Simulation summary

When Mn2PtPd (alloy, P4/mmm) is measured, the ordered moment is 4.09 μB (for Mn, 296 K, neutron powder diffraction). According to DFT-PBEsol, Mn2PtPd (Pmmm, orthorhombic) (remark: not the ground state) has an electronic DOS in a window of about ±0.2 eV centered on the Fermi energy of 0.480 states/eV per atom, a ⟨vF⟩ of 5.171 10⁵ m/s, a DOS spin polarization near EF of -26.31 % and a largest atomic spin magnetic moment of 3.725 μ_B.